DFT results

HZO (HfZrO4) in P-421m, (001)-oriented surface, 6.4 Å film / r2SCAN meta-GGA / theoretical energy band gap 4.55 eV
KHgSb in P63/mmc, neutral mercury vacancy defect, 24-atom cell, from the pure elements / DFT (PBE) (remark: doubtful) / formation enthalpy 1.48 eV
SnBiSbTe4 in R3m, sheet, 1 layer / DFT-LDA / E_vac − E_CBM 4.57 eV
Cd in I4/mmm / r2SCAN+rVV10 / electronic DOS in a window of about ±0.2 eV centered on the Fermi energy 0.297 states/eV per atom / average band velocity magnitude at EF 14.65 10⁵ m/s
CuCr2S4 in I41/amd, neutral Cu vacancy, 28-atom cell / vdW-DF-C09 / electronic DOS in a window of about ±0.4 eV centered on the Fermi energy 0.414 states/eV per atom / DOS spin polarization near EF 76.43 % / total spin magnetic moment of the cell 19.12 Bohr magnetons / maximum local spin moment 2.511 Bohr magnetons
α-cristobalite-like carbon dioxide, (001)-oriented surface, 5.6 Å film / HSE06 hybrid DFT / ionization energy 10.48 eV
Cd8TeSe6S in F-43m / Stillinger-Weber (force field) / average volume per atom 28.1 Å3/atom
HfZrSi2 in Pmc21 / DFT-LDA (remark: doubtful: it includes the strain energy of another functional's geometry) / formation energy -0.96 eV per atom
CdSnSiGeO7 in P1 / r2SCAN meta-GGA / calculated density 5.363 g/cm³ / average nearest-neighbor distance ⟨dNN⟩ 1.757 Å / a-axis lattice constant 4.758 Å / lattice parameter b 5.486 Å / c 5.522 Å / mean bond length at the Ge site for 4-fold coordination 1.751 Å
Ge3C in P3m1, (11-20)-oriented surface, 7.2 Å film / r2SCAN meta-GGA (remark: doubtful: it includes the strain energy of another functional's geometry) / E_surf 0.48 J/m^2
germanium diselenide (GeSe2), freestanding sheet / r2SCAN meta-GGA / ionization energy 5.21 eV
NbWCN in P3m1, Ta substituting for Nb, 11.1% Ta / DFT (PBE) / a-axis lattice constant 2.963 Å / c 5.574 Å / average nearest-neighbor distance at the 6-coordinate dopant site 2.235 Å / relative variation of the volume per atom 0.015 %
ZrMoN2 in P-6m2, (11-20)-oriented surface, 6.0 Å film / r2SCAN meta-GGA / E_surf 1.87 J/m^2
Cs2LiAgCl4 in P4mm / DFT (PBE) / average electron effective mass 0.41 m₀
InAl3As4 in P-43m / DFT-LDA / average volume per atom 23.5 Å3/atom
LaBiFe2O6 in R3 / PBE0 / theoretical largest Eg near the Fermi energy 4.053 eV / theoretical energy gap between occupied and unoccupied states 4.053 eV / maximum local spin moment 4.120 Bohr magnetons [observed: LaBiFe2O6 (orthorhombic perovskite, Pnma): band gap = 2.17 eV (ceramic, UV-Vis-NIR diffuse reflectance)]
In2AlPSb2 in P3m1 / DFT (PBEsol) / C33 100.5 GPa / C44 21.30 GPa / Poisson's ratio (Voigt–Reuss–Hill average) 0.303 / Vickers hardness predicted by an empirical model 3.484 GPa / polycrystalline longitudinal sound velocity 4.048 km s⁻¹ / vt (polycrystal) 2.154 km s⁻¹
FeOCl in Pmmn, sheet, 3 layers / LDA+U (remark: not the ground state) / E_vac − E_CBM 6.36 eV
TiSi3C4 in P3m1 / HSE06 hybrid DFT / theoretical Eg^dir 2.187 eV
TaTiRu2 in P4/mmm / PET-OMat-S (machine-learned potential) / average volume per atom 15.3 Å3/atom
ScHf2Zr2AlN2 in P3m1 / DFT (PBEsol) / average volume per atom 16.7 Å3/atom
In2GaAsSb2 in Imm2 / PET-OMAD-S+D3(BJ) (machine-learned potential) / average volume per atom 29.2 Å3/atom
HfSiC2 in P3m1, (11-20)-oriented surface, 8.3 Å film / HSE06@PBE / E_vac − E_CBM 2.16 eV
Sn2GeSiO8 in Pm, aluminum at the tin position (site 2 of 2), 12.5% Al / DFT (PBE) (remark: doubtful) / total spin magnetic moment of the cell 0.306 Bohr magnetons / maximum local spin moment 0.030 Bohr magnetons
In6Ga2P6AsSb in Cm / MACE-MPA-0 (machine-learned potential) / average volume per atom 26.6 Å3/atom
Fe2PtPd in I4/mmm, (100)-oriented surface, 7.6 Å film / r2SCAN+rVV10 / total magnetic moment per atom 1.78 μ_B/atom
B3P2N in Cmc21, oxygen at the phosphorus position, 1 in 16 / r2SCAN meta-GGA / total spin magnetic moment of the cell 1 Bohr magnetons / maximum local spin moment 0.160 Bohr magnetons
Au3In2Ga4 in P-3m1, Zn substituting for Ga (10-fold site), 6.25% Zn / DFT (PBEsol) / electronic DOS in a window of about ±0.4 eV centered on the Fermi energy 0.327 states/eV per atom
In3AlN4 in P3m1, neutral N vacancy (site 4 of 4), 32-atom cell, from the pure elements / DFT (PBEsol) / formation enthalpy 1.51 eV
TiSiC2 in P3m1, (11-20) surface, 4.8 Å film / PET-OMAD-S+D3(BJ) (machine-learned potential) / E_surf 2.64 J/m^2
ZrSn2SSe5 in P3m1, indium at the tin position (site 2 of 2), 1 in 8 / PBE+D3(BJ) / a-axis lattice constant 3.773 Å / c 18.15 Å / average nearest-neighbor distance at the 6-coordinate dopant site 2.744 Å / relative variation of the volume per atom -0.232 %
FePt2Ni in Pmmm / PET-OMat-S (machine-learned potential) / bulk elastic modulus 192 GPa